{"formula": "hexagonal TaB2", "xc": "PET-OMat-S (machine-learned potential)", "bulk modulus K [GPa]": 292, "observed": "bulk modulus 336.3 GPa (AlB2-type hexagonal, powder, equation of state from high-pressure X-ray diffraction)"}
{"formula": "Ba3Ga2O6", "sg": "R-3c", "xc": "SevenNet-0+D3(BJ) (machine-learned potential)", "bulk modulus K [GPa]": 54}
{"formula": "BaZnBiH", "sg": "P3m1", "xc": "GGA-PBEsol", "bulk modulus K [GPa]": 42}
{"formula": "KVCl6", "sg": "F-43m", "xc": "SevenNet-0 (machine-learned potential)", "bulk modulus K [GPa]": 9}